Q: What does HSE06 give for the (11-20) surface of Cs4ZnAs2 [R-3m] (12.3 Å film)?
A: The surface energy γ is 0.20 J m⁻².

Task: estimate the r2SCAN result for In substituting for Ta (In$_{Ta}$) in D022 tantalum trialuminide [#139] (1/9 substitution).
Answer: energy of substitution 3.59 eV

Task: estimate the HSE06 result for W substituting for In (W$_{In}$) in indium(III) nitride [#216] (1/27 substitution) (remark: doubtful).
Answer: net spin magnetization integrated over the cell 0.000 μ_B and largest local spin magnetic moment μ$_{spin}$ 0.000 μ_B

Task: estimate the rev-vdW-DF2 result for Bi substituting for Zr (Bi$_{Zr}$) in zirconium monosulfide [#109] (1/18 substitution) (remark: doubtful: it includes the strain energy of another functional's geometry).
Answer: energy of substitution 4.84 eV

Q: What does PBEsol give for a neutral H interstitial (H$_{i}$) in In$_3$AlP$_4$ [#166] (32-atom simulation cell)?
A: The electronic density of states near the Fermi level (within about 0.4 eV) is 0.370 states/eV per atom.

Q: What does HSE06 give for monostrontium ruthenate [#194]?
A: The electronic density of states near the Fermi level (within about 0.4 eV) is 0.148 states/eV per atom, the spin polarisation in the vicinity of the Fermi level is -70.02 % and the largest local spin magnetic moment μ$_{spin}$ is 0.709 μ_B.
In the lab, SrRuO3 (Pnma) shows an ordered moment of 1.4 μB (for Ru, at a low temperature, by neutron diffraction, on a powder).

Q: What does PBEsol give for Zr substituting for Nb (Zr$_{Nb}$) (site 1 of 2) in Nb$_3$W$_5$Mo$_8$ [#65] (11.1% Zr substitution)?
A: The electronic density of states near the Fermi level (within about 0.4 eV) is 0.539 states/eV per atom.

Q: What does r2SCAN+rVV10 give for the (10-10) surface of Zr2Co3Al [P63/mmc] (4.4 Å film)?
A: The electronic density of states near the Fermi level (within about 0.2 eV) is 0.924 states/eV per atom, the spin polarisation in the vicinity of the Fermi level is -22.69 % and the largest local spin magnetic moment μ$_{spin}$ is 1.884 μ_B.

Q: What does HSE06 give for Ag substituting for Ni (5-fold site) in La2PtNi3As4 [C222] (1 in 9)?
A: The energy of substitution is 1.36 eV.

Q: What does r2SCAN give for Ti substituting for Nb (Ti$_{Nb}$) in NbRh [#123] (1/16 substitution)?
A: The lattice parameter along the a axis is 2.858 Å, the cell length c is 3.816 Å, the avg. dopant–NN distance (12 neighbors) is 2.796 Å and the ΔV/V (per-atom volumes) is -0.275 %.

Task: estimate the LDA result for Cr substituting for Mo (Cr$_{Mo}$) (site 1 of 3) in Mo$_3$SnS$_7$Te [#156] (1/9 substitution).
Answer: electronic density of states near the Fermi level (within about 0.4 eV) 0.141 states/eV per atom, net spin magnetization integrated over the cell 0.002 μ_B and largest local spin magnetic moment μ$_{spin}$ 0.035 μ_B

Q: What does LDA give for chalcostibite CuSbS2 [Pnma]?
A: The conduction-band effective mass is 0.34 m_e.